DFT results

## NaNCO (space group R3m, no. 160), P = 2 GPa
r²SCAN results
volume per atom: 13.0 Å3/atom
measured: NaNCO (R3m) at ambient pressure: volume = 13.93 Å³/atom (diffraction)

## LaIrSi$_3$ (space group I4mm, no. 107), +2% biaxial strain parallel to (001), zero out-of-plane strain
r²SCAN results
mean density of states in a window of roughly ±0.2 eV centred on E$_F$: 0.316 states/eV per atom
E$_{strain}$: 12.72 meV per atom
half-trace of the in-plane stress tensor (compression negative): 5.384 GPa

## ZnGeN$_2$ (space group R$\bar{3}$m, no. 166), -2.4% equibiaxial strain in (0001)
GGA-PBE results
remark: without LO-TO splitting
highest-frequency Γ mode without LO–TO splitting: 628 1/cm
measured: unstrained ZnGeN2 (Pna21): highest zone-centre phonon = 785.9 cm⁻¹ (single crystal, polarized micro-Raman)

## SiSn (space group P63mc), +1.5% biaxial strain in the (0001) plane
GGA-PBEsol results
E$_{strain}$: 5.052 meV per atom
half-trace of the in-plane stress tensor (compression negative): 1.981 GPa